rev-vdW-DF2 gives a neutral missing sulfur atom (site 4 of 4) in NbW₂SnS₈ (P6̄m2) (36-atom host supercell) (remark: doubtful: the cells may differ in a second way, such as a distortion that only some of them made, so their differences needn't come from the stated change) an electronic DOS in a window of about ±0.4 eV centered on the Fermi energy of 0.241 states/eV per atom.
DFT (PBEsol) predicts that gallium at the zinc position (site 1 of 2) in MgZnO₂ (P3m1) (1 of 8 replaced) has a cell parameter a of 3.267 Å, a c-axis length of 10.35 Å, a mean distance between the dopant and its 4 nearest neighbours of 1.897 Å and a ΔV_atom/V_atom of 0.863 %.
optB88-vdW predicts that the (100) surface of Hg4ZnTe5 (Imm2) (6.7 Å film) (remark: doubtful: it includes the strain energy of another functional's geometry) has an E_surf of 0.3 J m⁻².
DFT (PBEsol) gives the (111) surface of Zr3Cd (Pm-3m) (5.1 Å film) an E_surf of 1.7 J m⁻².
HSE06@PBE gives a 2D slab of 2H-MoTe₂ (P6₃/mmc) (layer count 3) a CBM depth below vacuum of 3.6 eV. Experimentally, MoTe2 (P63/mmc) has an electron affinity of 4.14 eV (film, 5.6 nm, UPS valence edge combined with the Tauc gap).
DFT (r2SCAN) predicts that a (100) surface slab of PdAg₃ (about 10 Å thick, with nickel in place of the outermost palladium) (remark: doubtful) has an electronic DOS in a window of about ±0.2 eV centered on the Fermi energy of 0.402 states/eV per atom.
WC predicts that Ga₂NAs (112̄0) (P3m1) (7.3-Å-thick slab) has a CBM depth below vacuum of 4.4 eV.
DFT (PBEsol) predicts that the (010) surface of Mn2FeCo (Immm) (3.9 Å film) (remark: doubtful) has an E_surf of 2.8 J m⁻².
DFT (PBEsol) gives LaNiBN (100) (P4/nmm) (7.5-Å-thick slab) a WF of 2.7 eV.
PET-OMAD-S (machine-learned potential) predicts that bismuth at the tantalum position in TaSnSe₄ (P3̄m1) (1 of 4 replaced) (remark: doubtful: it includes the strain energy of another functional's geometry) has an energy of substitution of 1.6 eV.
DFT (PBE) gives a neutral native gallium interstitial in Cu₂ScGaO₄ (P3̄m1) (32-atom host supercell) a greatest distance moved by any host atom of 1.685 Å.
DFT (PBEsol) gives the (001) surface of BiAsO4 (I41/a) (5.8 Å film) an E_surf of 0.5 J m⁻².